{"formula": "GeV2O7", "sg": "R-3c", "xc": "r2SCAN+rVV10", "net moment [μB per atom]": 0.00}
{"formula": "Mg9V16O25", "sg": "C2/m", "xc": "r2SCAN+U", "net moment [μB per atom]": 0.00}
{"formula": "Sr3BiMn2Ti2O12", "sg": "Cc", "xc": "r2SCAN", "volume [Å³ per atom]": 11.7}
{"formula": "RbNaCoMnSe3", "sg": "P21/m", "xc": "r2SCAN", "largest atomic moment [μB]": 4.13, "magnetisation [T]": 0.00, "lead of parallel spins over the best other order [meV per magnetic atom]": -183}
{"formula": "Sr3NiPt5", "sg": "Imma", "case": "no spin", "xc": "r2SCAN", "energy of formation [eV per atom]": -0.74}
{"formula": "FeSc2RuTe6", "sg": "P4/mmm", "xc": "r2SCAN+rVV10", "largest atomic moment [μB]": 3.19, "magnetisation [T]": 0.02, "size of the spin polarisation at Fermi level [%]": 4, "lead of parallel spins over the best other order [meV per magnetic atom]": -84}
{"formula": "NiRuCuZn3", "sg": "Amm2", "xc": "r2SCAN", "net moment [μB per atom]": 0.00}
{"formula": "Ta3WMn4", "sg": "Im-3m", "case": "double counting: fixed, bands: pbesol, kelvin: 600", "xc": "PBEsol+DMFT at 600 K with a fixed double counting", "magnetic ions' share of the states at the poorer edge of the gap by DMFT, taken as 0 if there is no gap or a wide band sets it [%]": 0.00}
{"formula": "Zr3Rh2In3", "sg": "P-62m", "xc": "r2SCAN", "net moment [μB per atom]": 0.00}
{"formula": "Mg2TiVN4", "sg": "I-4m2", "case": "double counting: fixed, bands: r2scan, kelvin: 600", "xc": "r2SCAN+DMFT at 600 K with a fixed double counting", "magnetic ions' share of the states at the poorer edge of the gap by DMFT, taken as 0 if there is no gap or a wide band sets it [%]": 0.00}
{"formula": "Cu5FeSc4Al2O13", "sg": "P-6m2", "xc": "r2SCAN+U", "net moment [μB per atom]": 0.00}
{"formula": "W3Co2Al", "sg": "P2_1/m", "xc": "r2SCAN", "remark": "the magnetic order is undecided", "largest atomic moment [μB]": 2.16, "magnetisation [T]": 0.26, "size of the spin polarisation at Fermi level [%]": 11, "lead of parallel spins over the best other order [meV per magnetic atom]": 0.0}
{"formula": "gallium suboxide (Ga2O)", "sg": "I-42d", "case": "without spin polarization", "xc": "r2SCAN", "volume [Å³ per atom]": 14.8}
{"formula": "Y2PtBiSb", "sg": "P-6m2", "case": "start: HSE06", "xc": "G₀W₀@HSE06 with spin-orbit coupling", "margin of the class by G0W0 [eV]": 0.48, "inversion energy by G0W0 (negative if inverted) [eV]": -0.50, "lasting inversion energy by G0W0 [eV]": -0.48}
{"formula": "Mg3AgSb3", "sg": "P2_1", "xc": "r2SCAN+rVV10", "density [g/cm³]": 4.77, "energy above competing phases [meV/atom]": 112, "cohesive energy [eV/atom]": 2.67}
{"formula": "AgInZrTe4", "sg": "Cm", "xc": "r2SCAN+rVV10", "computed band gap [eV]": 0.00}
{"formula": "V2Mn6Ru16CuAl6Si", "sg": "Fm-3m", "xc": "r2SCAN", "bulk modulus [GPa]": 234}
{"formula": "CaAgVO4", "sg": "P-1", "case": "without spin polarization", "xc": "r2SCAN+U", "volume [Å³ per atom]": 13.3, "experiment": "CaAgVO4 (Pnma): volume 13.83 Å³/atom (diffraction)"}
{"formula": "magnesium telluride (MgTe)", "sg": "I-43m", "xc": "HSE06", "computed band gap [eV]": 3.35, "experiment": "MgTe (phase not stated): band gap 3.5 eV (approximate)"}
{"formula": "CoRhSi", "sg": "Cmcm", "case": "bands: pbesol", "xc": "PBEsol+Gutzwiller", "mass enhancement by the Gutzwiller approximation": 1.23, "electronic heat capacity coefficient γ by the Gutzwiller approximation, per formula unit [mJ/(mol K²)]": 8.0, "root-mean-square local moment along one axis by the Gutzwiller approximation, on the most magnetic site [μB]": 1.44}
{"formula": "sapphire (alumina)", "xc": "derived from r2SCAN and from AFQMC on cohesion (with the RPA's size correction)", "cohesive energy per volume by AFQMC [eV/Å³]": 0.761}
{"formula": "Pb9Ti5O28", "sg": "Cmmm", "xc": "r2SCAN+U+rVV10", "volume [Å³ per atom]": 12.6}
{"formula": "molybdenum monoxide (MoO)", "sg": "P-1", "xc": "r2SCAN", "net moment [μB per atom]": 0.00}
{"formula": "InMo3N5", "sg": "Amm2", "xc": "r2SCAN", "remark": "the magnetic order is undecided", "largest atomic moment [μB]": 0.23, "magnetisation [T]": 0.02, "size of the spin polarisation at Fermi level [%]": 13, "lead of parallel spins over the best other order [meV per magnetic atom]": -1}
{"formula": "MnVF4", "sg": "Cmmm", "xc": "r2SCAN+U", "volume [Å³ per atom]": 12.9}
{"formula": "Cu2HgSn2O4", "sg": "Pmn2_1", "xc": "r2SCAN+rVV10", "density [g/cm³]": 8.62, "energy above competing phases [meV/atom]": 90, "cohesive energy [eV/atom]": 4.25, "states at Fermi level [per eV per atom]": 0.11}
{"formula": "BaC2", "sg": "R-3m", "xc": "r2SCAN", "electronic permittivity by r2SCAN": 4.32}
{"formula": "Mn3Se2S", "sg": "Pmmn", "xc": "r2SCAN+rVV10", "energy of formation [eV per atom]": -0.98}
{"formula": "vanadium triiodide (VI3)", "sg": "P4_2/m", "xc": "r2SCAN+U+rVV10", "density [g/cm³]": 4.84, "energy above competing phases [meV/atom]": 53, "experiment": "VI3 (phase not stated): density 5.21 g/cm³ (298 K)"}
{"formula": "NbMnC", "sg": "P4/nmm", "xc": "r2SCAN", "net moment [μB per atom]": 0.00}
{"formula": "KCaGd2Y3O5Cl6", "sg": "Cm", "xc": "r2SCAN", "density [g/cm³]": 3.79}
{"formula": "Sc4As2S3", "sg": "I4/mmm", "xc": "r2SCAN+rVV10", "volume [Å³ per atom]": 20.9}